DFT results

orthorhombic CoCuAl₂ [No. 67] | MS0 | electronic DOS in a window of about ±0.2 eV centered on the Fermi energy 0.103 states/eV per atom
rhombohedral SrSnSe₂ [No. 166] | r2SCAN meta-GGA | computed direct band gap 1.367 eV
monoclinic YNaO₂ [No. 12] | r2SCAN meta-GGA | minimum optical phonon frequency ω_min at the Γ point (imaginary modes negative) 135.3 cm-1 | one-third of the trace of the high-frequency dielectric tensor 3.349 | directionally averaged long-wavelength refractive index 1.830
rhombohedral Ga₄AlBN₆ [No. 146] | r²SCAN+D4 | mean atomic volume 10.1 A^3/atom
hexagonal Ba₃B₂Ti₃O₁₂ [No. 189], (0001) biaxial strain, ε = -0.8% | HSE06 hybrid DFT | computed band gap 3.73 eV
tetragonal AgBiF₄ [No. 141], (001) biaxial strain, ε = +1.6% | PET-MAD-S 1.6 (machine-learned potential) (remark: without LO-TO splitting) | ω_max(Γ) 419 cm-1
rhombohedral BaLiCuSi [No. 160], lattice fixed to that of BaPdCuSi | r2SCAN meta-GGA | phonon-limited in-plane resistivity ρ_ab at room temperature 28.81 micro-ohm cm | phonon-induced electrical resistivity in the c direction at room temperature 93.44 micro-ohm cm | λ_ep 0.389 | electron MFP at room temperature 7.071 nm
BeZnTe2 [R3m], +2.4% biaxial strain in the (0001) plane | r2SCAN meta-GGA | a-axis length 4.266 Å | lattice constant c 20.23 Å | mass per unit volume 5.152 g/cm^3 | average nearest-neighbor distance 2.522 Å | minimum distance from Te to its nearest neighbors 2.443 Å | maximum distance from Te to its first-shell neighbors 2.639 Å
MgPd5 [Cmmm], +1.2% biaxial strain in the (001) plane | PET-MAD-S 1.6 (machine-learned potential) | minimum optical phonon frequency ω_min at the Γ point (imaginary modes negative) 107.7 cm-1
orthorhombic aluminum tetraoxycarbide [No. 36], uniaxial strain ε = +2% along [010] | r2SCAN meta-GGA | static k value 5.9
tetragonal AgIr₂Cu [No. 123] | HSEsol | computed band gap 0.00 eV
SrCu2SiS4 [I-42m] | r2SCAN meta-GGA | static k value 10.1
cubic YAu₅ [No. 216] | r2SCAN meta-GGA | computed band gap 0.00 eV
tetragonal WRu₂Pt [No. 123] | BEEF-vdW (remark: without LO-TO splitting) | ω_max(Γ) 204 cm-1
ZrSn2S5Se [P3m1], -1.6% biaxial strain in the (0001) plane | PET-OMat-S+D3(BJ) (machine-learned potential) | minimum optical phonon frequency ω_min at the Γ point (imaginary modes negative) 22.77 cm-1
CuAu-ordered copper indium telluride | MS0 | mean atomic volume 29.7 A^3/atom [measured: CuInTe2 (I-42d): volume 29.33 Å³/atom (diffraction)]